Crystal  Space group  experiment  Functional  Remark  Result
Rb3Ba10Cu2Nb15O50  Pm  -  r²SCAN  -  cell volume per atom 15.4 Å3/atom
Sr2NdSbO6  P21/c  -  G₀W₀@r²SCAN  4f levels left out  calculated electronic energy gap Eg in the G0W0 approximation 6.21 eV
CuTaO3  R-3c  band gap = 2.23 eV (powder, diffuse reflectance)  HSE06  -  calculated energy band gap 2.11 eV
V-phase Sc2AlSi2 (100)  -  -  r²SCAN  -  E_vac − EF 4.26 eV
ZnBe3Te4  P3m1  -  r²SCAN+rVV10  -  magnetization M 0.00 μB/atom
CaLu2ZrSeS5  P1  -  r²SCAN+rVV10  -  ΔEf -2.12 eV/atom
K5As4  P1  -  r²SCAN+rVV10, for its lowest face  -  γs 0.15 J/m²; work function Φ 2.31 eV
Sr4Hf3Si(BO3)8  R-3  -  r²SCAN+rVV10  -  magnetization M 0.00 μB/atom
Ta18N17  P-6m2  -  r²SCAN  -  cell volume per atom 11.1 Å3/atom
chalcopyrite CuGaS2  I-42d  band gap = 2.4 eV  HSE06  -  calculated energy band gap 2.20 eV
CrCoB (101)  Pnma  -  r²SCAN  -  γ_surf 2.85 J/m²
Ti8Sb6Se9S16  P1  -  r²SCAN+rVV10  -  cell volume per atom 23.6 Å3/atom
CsHf4Nb4Si8Sb4Te4  Cmmm  -  r²SCAN+rVV10  -  magnetization M 0.00 μB/atom
CuZn2GaTe4  Pmn21  -  HSE06  -  calculated energy band gap 1.75 eV
CsSc2W6Si6N18  C2/m  -  r²SCAN  -  incompressibility 83 GPa
ZrTiN2  Fd-3m  -  r²SCAN, with faces that a learned potential relaxed and DFT didn't  -  formation energy of a 5 nm nanoparticle from MLIP-relaxed slabs (no DFT relaxation) -1.705 eV/atom